Simulation summary

Q: What does MGGAC give for powellite (calcium molybdate) (uniaxially strained by +1.5% along [110])?
A: The calculated electronic band gap is 4.12 eV.
In experiments on unstrained CaMoO4 (I41/a), the band gap is 4.76 eV (single crystal, optical absorption edge).

Q: What does GFN1-xTB (tight binding) give for ordered Ge₀.₇₅Si₀.₂₅ (P4̄m2, no. 115) (uniaxially strained by +3% along [001]) (remark: doubtful: the gap is so narrow that the bands may be crossed or inverted)?
A: The calculated electronic band gap is 0.07 eV.

Q: What does LDA give for K2ThBr6 (P-31m) (+2% uniaxial strain along [11-20])?
A: The calculated electronic band gap is 3.96 eV.

Task: estimate the mBJ result for MgZnTe2 (P-4m2) (1 + 1 superlattice).
Answer: calculated electronic band gap 2.63 eV

Q: What does HSE06 give for BaBeCaSb₂ (Cmc2₁, no. 36) (pressurized to 2 GPa)?
A: The calculated electronic band gap is 0.54 eV.

Task: estimate the HSE06 result for ordered Hf₀.₅Zr₀.₅O₂ (I4₁/a, no. 88).
Answer: calculated electronic band gap 5.96 eV

Q: What does HSEsol give for OsPTa (P6̄2m, no. 189)?
A: The calculated electronic band gap is 0.00 eV.

Task: estimate the LDA result for AlPOS3 (P1).
Answer: calculated electronic band gap 2.74 eV